Calculated properties

orthorhombic HfTa2ZrSi4 (Pmm2) was studied in DFT-LDA, where its theoretical density equals 9.457 g/cm3, its mean nearest-neighbour distance equals 2.700 Å, its unit cell dimension a equals 2.997 Å, its cell length b equals 8.478 Å, its c-axis lattice parameter equals 5.141 Å and its mean bond length between the Zr site and its 12 nearest neighbours equals 2.888 Å.
cubic perovskite cesium cadmium fluoride (Pm-3m) was studied in DFT (r2SCAN), where its theoretical density equals 5.555 g/cm3, its mean nearest-neighbour distance equals 2.430 Å, its unit cell dimension a equals 4.488 Å and its mean bond length between the F site and its 2 nearest neighbours equals 2.244 Å. Experiment gives CsCdF3 (Pm-3m) a density of 5.639 g/cm³ (perovskite (cubic), 298 K, X-ray) and a = 4.467 Å (cubic perovskite, 300 K, synchrotron powder x-ray diffraction).
tetragonal Sn4ZnTe5 (I4/mmm) was studied in DFT (r2SCAN), where its theoretical density equals 6.349 g/cm3, its mean nearest-neighbour distance equals 2.976 Å, its unit cell dimension a equals 4.461 Å, its c-axis lattice parameter equals 30.98 Å and its average first-shell bond length around the Te site equals 3.105 Å.
Within DFT (PBE), trigonal YScFe2O6 (P-3m1) is found to have a theoretical density of 4.712 g/cm3, a mean nearest-neighbour distance of 1.991 Å, a unit cell dimension a of 3.487 Å, a c-axis lattice parameter of 11.43 Å and a mean bond length between the Fe site and its 5 nearest neighbours of 1.971 Å.
Within DFT (PBEsol), hexagonal CaHgBi (P-62m) is found to have a theoretical density of 8.622 g/cm3, a mean nearest-neighbour distance of 3.148 Å, a unit cell dimension a of 8.157 Å, a c-axis lattice parameter of 4.509 Å and a mean bond length between the Bi site and its 9 nearest neighbours of 3.224 Å.
tetragonal dinickel silicide (Ni2Si) (I4/mmm) was studied in DFT (PBEsol), where its theoretical density equals 6.660 g/cm3, its mean nearest-neighbour distance equals 2.278 Å, its unit cell dimension a equals 3.623 Å, its c-axis lattice parameter equals 5.526 Å and its mean bond length between the Ni site and its 10 nearest neighbours equals 2.489 Å. In the lab, Ni2Si (Pnma) shows a density of 7.4 g/cm³ (300 K).
Within DFT (r2SCAN), monoclinic Y3Sc2InN6 (P2/m) is found to have a theoretical density of 5.752 g/cm3, a mean nearest-neighbour distance of 2.329 Å, a unit cell dimension a of 5.811 Å, a cell length b of 3.362 Å, a c-axis lattice parameter of 8.209 Å and a β (conventional cell) of 90.14 °.
tetragonal strontium titanate (SrTiO3) (P4mm) was studied in DFT (PBE), where its theoretical density equals 4.952 g/cm3, its mean nearest-neighbour distance equals 2.072 Å, its unit cell dimension a equals 3.928 Å, its c-axis lattice parameter equals 3.987 Å and its mean bond length between the Sr site and its 12 nearest neighbours equals 2.794 Å. Experimentally, SrTiO3 (Pm-3m) has a density of 5.13 g/cm³ (synthetic).
Within DFT (PBE), cubic In4SbAs3 (P-43m) is found to have a theoretical density of 5.336 g/cm3, a mean nearest-neighbour distance of 2.717 Å, a unit cell dimension a of 6.306 Å and a mean bond length between the In site and its 4 nearest neighbours of 2.732 Å.
zinc blende gallium nitride (F-43m) was studied in DFT (PBE), where its theoretical density equals 5.907 g/cm3, its mean nearest-neighbour distance equals 1.970 Å, its unit cell dimension a equals 4.549 Å and its mean bond length between the N site and its 4 nearest neighbours equals 1.970 Å. In experiments on GaN (F-43m), the density is 6.095 g/cm³ (zincblende) and a = 4.52 Å (3C, 298 K).
orthorhombic MnCoB2 (Amm2) was studied in DFT (PBE), where its theoretical density equals 6.974 g/cm3, its mean nearest-neighbour distance equals 1.972 Å, its unit cell dimension a equals 2.983 Å, its cell length b equals 2.931 Å, its c-axis lattice parameter equals 7.380 Å and its mean bond length between the Mn site and its 7 nearest neighbours equals 2.149 Å.
Within DFT (PBEsol), tetragonal Hf3SnO8 (P-4m2) is found to have a theoretical density of 9.846 g/cm3, a mean nearest-neighbour distance of 2.045 Å, a unit cell dimension a of 3.556 Å, a c-axis lattice parameter of 10.43 Å and a mean bond length between the Sn site and its 4 nearest neighbours of 2.055 Å.
Within DFT (r2SCAN), cubic niobium carbide is found to have a theoretical density of 7.745 g/cm3, a mean nearest-neighbour distance of 2.241 Å, a unit cell dimension a of 4.481 Å and a mean bond length between the Nb site and its 6 nearest neighbours of 2.241 Å. As measured, it has a density of 7.82 g/cm³ (face-centred cubic) and a = 4.5 Å (fcc).
Within DFT (PBEsol), trigonal CsNaSeO4 (P-3m1) is found to have a theoretical density of 3.970 g/cm3, a mean nearest-neighbour distance of 1.975 Å, a unit cell dimension a of 6.053 Å, a c-axis lattice parameter of 7.879 Å and an average first-shell bond length around the Cs site of 2.747 Å.
KLiVF6 (F-43m) was studied in DFT (PBEsol), where its theoretical density equals 2.935 g/cm3, its mean nearest-neighbour distance equals 1.976 Å, its unit cell dimension a equals 7.816 Å and its mean bond length between the Li site and its 6 nearest neighbours equals 2.056 Å.
Within DFT (PBEsol), cubic Na2PdF6 (Fm-3m) is found to have a theoretical density of 3.664 g/cm3, a mean nearest-neighbour distance of 2.106 Å, a unit cell dimension a of 7.846 Å and a mean bond length between the Na site and its 12 nearest neighbours of 2.774 Å.
L12 Pt3Zn (Pm-3m) (under uniaxial strain of +2% in the [001] direction) was studied in DFT (PBEsol), where its theoretical density equals 18.49 g/cm3, its mean nearest-neighbour distance equals 2.719 Å, its smallest first-neighbour distance of platinum equals 2.719 Å, its longest center-to-vertex distance in the Pt coordination polyhedron equals 2.757 Å and its mean transverse strain ε_trans equals -0.768 %.
Within DFT (PBEsol), hexagonal zinc telluride (ZnTe) (P6_3mc) is found to have a theoretical density of 5.727 g/cm3, a mean nearest-neighbour distance of 2.628 Å, a unit cell dimension a of 4.291 Å, a c-axis lattice parameter of 28.07 Å and a mean bond length between the Te site and its 4 nearest neighbours of 2.629 Å. In experiments on ZnTe (F-43m), the density is 5.72 g/cm³.
monoclinic magnesium metasilicate (MgSiO3) (C2/m) (at a pressure of 6 GPa) was studied in DFT (PBE), where its theoretical density equals 3.380 g/cm3, its mean nearest-neighbour distance equals 1.701 Å and its mean bond length between the Mg site and its 6 nearest neighbours equals 2.062 Å. When MgSiO3 (orthorhombic) at ambient pressure is measured, the density is 3.198 g/cm³ (single crystal, 298 K, X-ray density).
Within DFT (PBE), antifluorite sodium telluride is found to have a theoretical density of 2.934 g/cm3, a mean nearest-neighbour distance of 3.172 Å, a unit cell dimension a of 7.325 Å and a shortest interatomic distance involving Na of 3.172 Å. In experiments on it, the density is 2.9 g/cm³ and a = 7.31 Å (fluorite, X-ray diffraction).
Within DFT-LDA, hcp Fe (P63/mmc) is found to have a theoretical density of 9.689 g/cm3, a mean nearest-neighbour distance of 2.358 Å, a unit cell dimension a of 2.409 Å, a c-axis lattice parameter of 3.808 Å and a shortest interatomic distance involving Fe of 2.358 Å. Measurements on Fe (cubic) find a density of 7.87 g/cm³.
B2 iron monoaluminide (under uniaxial strain of +1% in the [001] direction) was studied in DFT (PBEsol), where its theoretical density equals 5.946 g/cm3, its mean nearest-neighbour distance equals 2.468 Å, its smallest first-neighbour distance of aluminum equals 2.468 Å, its longest center-to-vertex distance in the Al coordination polyhedron equals 2.468 Å and its mean transverse strain ε_trans equals -0.329 %. When unstrained FeAl (Pm-3m) is measured, the density is 5.6 g/cm³.
matlockite-type BaFCl (P4/nmm) was studied in DFT (PBEsol), where its theoretical density equals 4.665 g/cm3, its mean nearest-neighbour distance equals 2.815 Å, its unit cell dimension a equals 4.358 Å, its c-axis lattice parameter equals 7.188 Å and its mean bond length between the Ba site and its 4 nearest neighbours equals 2.634 Å. Experimentally, it has a density of 4.51 g/cm³ (tetragonal, 291 K) and a = 4.39, c = 7.23 Å (E0_1 type).
calcite-type AlBO3 (R-3c) was studied in DFT (PBEsol), where its theoretical density equals 3.587 g/cm3, its mean nearest-neighbour distance equals 1.492 Å, its unit cell dimension a equals 4.477 Å, its c-axis lattice parameter equals 13.72 Å and its mean bond length between the Al site and its 6 nearest neighbours equals 1.926 Å. When it is measured, a = 4.464, c = 13.745 Å (diffraction).